Simulation summary

1. TaNbO5 in P2/m, #10, +2.25% (001) biaxial strain, out-of-plane dimension fixed: DFT-PBE theoretical smallest direct gap 2.586 eV
2. Pb2SSe in Pmm2: MS2 (remark: doubtful) hole mass (harmonic mean over directions) 0.133 m_e
3. SnSiGe2 in P3m1, #156, P = 6 GPa: DFT-PBE density of states within about 0.2 eV of the Fermi level 0.094 states/eV per atom
4. In2Au2O3S3 in C2, #5: SevenNet-0 (machine-learned potential) lowest optical phonon at the zone centre (negative if imaginary) 30.05 cm⁻¹
5. cinnabar-type mercury(II) oxide, uniaxial strain ∥ [1-100]: +1.5%: r2SCAN+D3(BJ)-ATM static dielectric constant 10.1 [measured: unstrained HgO (red, Pnma): static permittivity = 12.6 (298 K, at 100 kHz)]
6. ilmenite-type cadmium titanate: DFT-PBE volume 12.2 Å³ per atom [measured: volume = 11.85 Å³/atom (diffraction)]
7. In2AlSb3 in P3m1, #156: GW (G0W0 from PBE) theoretical band gap 0.74 eV
8. BaSr2Sn3O9 in P4/mmm, #123, (001)-plane biaxial strain: +3%: DFT-PBEsol mean electron effective mass 0.15 electron masses
9. barium chloride in Pnma, #62, (100)-plane biaxial strain: -0.75%: DFT-PBEsol energy relative to the unstrained cell 0.662 meV/atom, mean in-plane stress, positive in tension -0.449 GPa
10. HfCoSi in Pnma, #62: DFT-PBE volume 14.5 Å³ per atom
11. MgAl in Pm-3m: SCAN volume 19.4 Å³ per atom
12. ScSbSeTe2 in R3m, #160, (0001)-plane biaxial strain: -3%: DFT (LDA) volume 26.6 Å³ per atom
13. In6NP3Sb2 in P3m1, #156, uniaxial strain ∥ [1-100]: -2.4%: DFT-PBE (remark: doubtful: the k-mesh, or the interpolation on it, may be too coarse) density of states within about 0.4 eV of the Fermi level 0.101 states/eV per atom
14. BaSrHfTiO6 in Pmmm, #47, (100)-plane biaxial strain: +1%: HSE03 theoretical band gap 3.62 eV
15. HfZrPd2Al2 in P-62m, #189: DFT-PBEsol density of states within about 0.4 eV of the Fermi level 0.493 states/eV per atom
16. NaBaHfBiO6 in P4_2/mmc, #131: DFT-PBE volume 14.7 Å³ per atom
17. CoAl in R-3m, +1% biaxial strain in the (0001) plane: DFT (LDA) density of states within about 0.2 eV of the Fermi level 0.919 states/eV per atom, mean Fermi velocity 2.542 10⁵ m/s, spin polarisation near the Fermi level -39.48 %, largest spin moment on one atom 1.256 μB
18. cubic La2O3 in Ia-3: PBE0 theoretical smallest direct gap 5.848 eV [measured: La2O3 (C-form, Ia-3): optical gap = 5.6 eV (film, onset of strong absorption, UV absorption edge)]
19. VFe2Sn in Fm-3m: PET-OMat-S (machine-learned potential) (remark: not the ground state) volume 13.4 Å³ per atom [measured: volume = 13.23 Å³/atom (diffraction)]
20. Mn2PF in R-3m, #166, keeping the Ni2PF lattice: DFT (LDA) net magnetic moment 1.21 μB per atom
21. Ca5As3H in P6_3/mcm, #193: DFT-PBEsol mean electron effective mass 0.91 electron masses
22. Na2PdC2 in P-3m1, #164, (0001)-plane biaxial strain: +2.4%: WC energy relative to the unstrained cell 4.293 meV/atom, mean in-plane stress, positive in tension 1.516 GPa
23. MgZn7S6Se2 in P3m1, +1.5% biaxial strain in the (0001) plane: DFT (r2SCAN) theoretical band gap 2.15 eV
24. Cu2NiS3 in P-6m2, #187: DFT-PBE volume 16.6 Å³ per atom
25. LiAgGeS3 in P2_1, #4: PBE+D3(BJ) hole mass (harmonic mean over directions) 1.736 m_e
26. klockmannite copper(II) selenide, (0001)-plane biaxial strain: +3%: MACE-MPA-0 (machine-learned potential) energy relative to the unstrained cell 17.06 meV/atom, mean in-plane stress, positive in tension 4.191 GPa
27. In3BN4 in Pm, #6: DFT-PBEsol (remark: doubtful: the gap is so narrow that the bands may be inverted) mean electron effective mass 0.06 electron masses
28. Cu2HgSiSe4 in I-4, #82, (001)-plane biaxial strain: -2.4%: DFT-PBE volume 22.9 Å³ per atom
29. A15 triniobium aluminide in Pm-3n, #223, (001)-plane biaxial strain: -1%: DFT-PBEsol density of states within about 0.2 eV of the Fermi level 1.346 states/eV per atom, energy relative to the unstrained cell 1.151 meV/atom, mean in-plane stress, positive in tension -2.281 GPa
30. In3GaO6 in R3, #146, (0001)-plane biaxial strain: +1.5%: DFT-PBEsol lattice constant a 5.460 Å, lattice constant c 13.99 Å, density 7.037 g/cm³, mean distance to the nearest neighbour 2.061 Å, shortest distance from O to its first shell of neighbours 1.987 Å, longest distance from O to its first shell of neighbours 2.284 Å
31. Pb3Sn3STe5 in Pmmm, #47, uniaxial strain ∥ [001]: +1.5%: DFT-PBE energy relative to the unstrained cell 1.139 meV/atom, uniaxial stress, positive in tension 0.734 GPa
32. 1T-SnSSe, (0001)-plane biaxial strain: -0.75%: LDA (VWN) theoretical smallest direct gap 1.150 eV